First-principles data

When the (001) surface plane of CuIn3P2Te2 [P-4m2, no. 115] is calculated with r²SCAN+rVV10, the ionization potential is 5.7 eV.

As measured, CuWO4 (P-1) has an ordered moment of 0.67 μB (triclinic cuproscheelite, for Cu). We ran r²SCAN+U on triclinic CuWO4 and found that its max. atomic moment is 0.73 Bohr magnetons, its μ_0M_s is 0.00 T and its energy by which FM order is favored over the best competing order is -9 meV per magnetic atom.

We ran HSE06 on Rb2KScF6 [I4/m, no. 87] and found that its computed minimum direct band gap is 8.89 eV.

When ZrRh [Pnma, no. 62] is calculated with r²SCAN, the formation energy from the elements is -0.9 eV atom⁻¹.

When NiAlTeO6 [Pc, no. 7] is calculated with derived from displacements and Berry phases for the dielectric response (r²SCAN+U), the average frequency of the IR-active modes is 395 1/cm.

We ran Boltzmann equation in r²SCAN on In2BiP [I-42d, no. 122] (remark: without scattering by electrons) and found that its highest-to-lowest directional ratio of lattice thermal conductivity κ_l at 300 K obtained by solving the BTE with r2SCAN force constants is 1.21, its r2SCAN BTE phonon thermal conductivity κ_ph in the direction of poorest heat conduction at 300 K is 5.22 W m⁻¹ K⁻¹ and its avg. lattice thermal conductivity (LTC) at 300 K with the r2SCAN meta-GGA is 6 W m⁻¹ K⁻¹.

When Cd4TeS3 [Pmn2_1, no. 31] is calculated with r²SCAN+rVV10, the max. principal κ_L (300 K, BTE, r2SCAN) is 4.24 W m⁻¹ K⁻¹.

We ran a Pourbaix diagram (r²SCAN+rVV10, with tabulated energies of ions and oxides) on PbHgSe [Cmme, no. 67] (pH: 7) and found that its aqueous decomposition free energy ΔG_pbx at 1.23 V and pH 7 is 1.85 eV atom⁻¹, its proportion of atoms other than O and H forming aqueous or gaseous species at 1.23 V and pH 7 is 67 % and its volume ratio of oxygen-containing solid products to the parent phase at pH 7 and 1.23 V is 0.5.